DFT results

With GGA-PBEsol, we obtain for Ga2AlPAs2 (space group P3m1) (remark: without LO-TO splitting) a top zone-centre optical mode of 412 1/cm.

With GGA-PBEsol, we obtain for laurite (RuS2) (remark: without LO-TO splitting) a top zone-centre optical mode of 439 1/cm.

With GGA-PBE, we obtain for 2H-SiC (space group P63mc) (remark: without LO-TO splitting) a top zone-centre optical mode of 813 1/cm. When SiC (3-layer polytype, F-43m) is measured, the highest zone-centre phonon is 795 cm⁻¹ (Raman).

Calculations on c-BN (at a pressure of 4.5 GPa) with GGA-PBEsol (remark: without LO-TO splitting) yield a top zone-centre optical mode of 1062 1/cm. Experimentally, BN (zinc blende (cubic), F-43m) at ambient pressure has a highest zone-centre phonon of 1056 cm⁻¹ (Raman scattering).

With GGA-PBE, we obtain for NiRb2Te2 (space group Immm) (-2% [010] uniaxial strain) (remark: without LO-TO splitting) a top zone-centre optical mode of 227 1/cm.

With MACE-MPA-0 (machine-learned potential), we obtain for As3HgLiO6 (space group R3) (remark: without LO-TO splitting) a top zone-centre optical mode of 780 1/cm.

Calculations on CuGaSn (space group I4mm) with PET-OMat-S (machine-learned potential) (remark: without LO-TO splitting) yield a top zone-centre optical mode of 135 1/cm.

Calculations on BrCl4Na5 (space group I4/mmm) with PET-OMat-S (machine-learned potential) (remark: without LO-TO splitting) yield a top zone-centre optical mode of 220 1/cm.

Calculations on Pb2SeTe (space group R-3m) (-1% (0001) biaxial strain) with GFN1-xTB (tight binding) (remark: without LO-TO splitting) yield a top zone-centre optical mode of 170 1/cm.

With r²SCAN, we obtain for AlN3Sc2 (space group Immm) (+1.5% (001) biaxial strain) (remark: without LO-TO splitting) a top zone-centre optical mode of 625 1/cm.

With PET-MAD-S 1.6 (machine-learned potential), we obtain for S7Sn3TeTi (space group R3m) (remark: without LO-TO splitting) a top zone-centre optical mode of 330 1/cm.

With GGA-PBE, we obtain for Pb4CdSnTe6 (space group P-3m1) (remark: without LO-TO splitting) a top zone-centre optical mode of 123 1/cm.

With MACE-MPA-0 (machine-learned potential), we obtain for Co4NiSi10 (space group C2/m) (remark: without LO-TO splitting) a top zone-centre optical mode of 362 1/cm.

With PET-MAD-S 1.6 (machine-learned potential), we obtain for a 2D form of C (-1.5% uniaxial strain along the shortest lattice vector) (remark: without LO-TO splitting) a top zone-centre optical mode of 1399 1/cm.

Calculations on Ge2Ni2Th (space group I4/mmm) (+1.5% (001) biaxial strain) with SevenNet-l3i5 (machine-learned potential) (remark: without LO-TO splitting) yield a top zone-centre optical mode of 228 1/cm.

Calculations on Na3NbO8 (space group I-42m) with GGA-PBEsol (remark: without LO-TO splitting) yield a top zone-centre optical mode of 884 1/cm.

With GGA-PBEsol, we obtain for CoGaAl (space group F-43m) (remark: without LO-TO splitting) a top zone-centre optical mode of 299 1/cm.

With MACE-MPA-0 (machine-learned potential), we obtain for Ge2PdPt3Si2 (space group Pm) (remark: without LO-TO splitting) a top zone-centre optical mode of 337 1/cm.

Calculations on wurtzite AlN (-0.8% (10-10) biaxial strain) with DFT-LDA (remark: without LO-TO splitting) yield a top zone-centre optical mode of 746 1/cm. In experiments on AlN (F-43m), the highest zone-centre phonon is 646 cm⁻¹ (film, infrared spectroscopic ellipsometry).

With GGA-PBEsol, we obtain for PbSeTeZn (space group R3m) (remark: without LO-TO splitting) a top zone-centre optical mode of 204 1/cm.

Calculations on CoLi6Pb2 (space group P-62m) with PET-OMat-S (machine-learned potential) (remark: without LO-TO splitting) yield a top zone-centre optical mode of 340 1/cm.

Calculations on α-Zr (space group P63/mmc) with r²SCAN (remark: without LO-TO splitting) yield a top zone-centre optical mode of 145 1/cm.

With GGA-PBEsol, we obtain for zinc-blende CdTe (space group F-43m) (+1% (111) biaxial strain) (remark: without LO-TO splitting) a top zone-centre optical mode of 140 1/cm. In the lab, unstrained CdTe (F-43m) shows a highest zone-centre phonon of 141 cm⁻¹ (Raman scattering).

With GGA-PBEsol, we obtain for vacancy-ordered double perovskite Cl6HfRb2 (space group Fm-3m) (remark: without LO-TO splitting) a top zone-centre optical mode of 338 1/cm.